DFT results

- TiGeMoS4 in P3m1: r²SCAN+rVV10 volume 19 Å³/atom
- ordered Sn0.5Si0.5P in P212121, orthorhombic: r²SCAN+rVV10 volume 21 Å³/atom
- Au2S in P4/nmm, no spin: r²SCAN+rVV10 volume 22 Å³/atom; vs experimental value: Au2S (Pn-3m): volume = 21.09 Å³/atom (diffraction)
- Hf3VPd4Sn4 in P-43m, cubic: r2SCAN volume 21 Å³/atom
- CuCd2AuS4 in Cmmm, orthorhombic: r2SCAN volume 19 Å³/atom
- K5Hg3Sn2Bi in Cmc21, orthorhombic: r²SCAN+rVV10 volume 36 Å³/atom
- SnGe2Sb in R-3m, rhombohedral: r²SCAN+rVV10 volume 28 Å³/atom
- hexagonal Y(OH)3: r²SCAN+rVV10 volume 8 Å³/atom; vs experimental value: volume = 8.59 Å³/atom (diffraction)
- ZrSiSe4 in Cmc21, orthorhombic: r²SCAN+rVV10 volume 24 Å³/atom
- Ru3Si in I-4, tetragonal: r2SCAN volume 13 Å³/atom
- ScVWO7 in P213, cubic: r²SCAN+rVV10 volume 18 Å³/atom
- Mn2GaAl(AsO4)4 in C2: HSE06 volume 16 Å³/atom
- YScO2(O2) in P2/m, monoclinic: r2SCAN volume 12 Å³/atom
- CdFe2Te4 in P21, monoclinic: r2SCAN volume 32 Å³/atom
- SrO2 in P1, triclinic: r2SCAN volume 15 Å³/atom; vs experimental value: SrO2 (I4/mmm): volume = 13.76 Å³/atom (diffraction)
- BaCrHfO6 in P-1, triclinic: r2SCAN volume 14 Å³/atom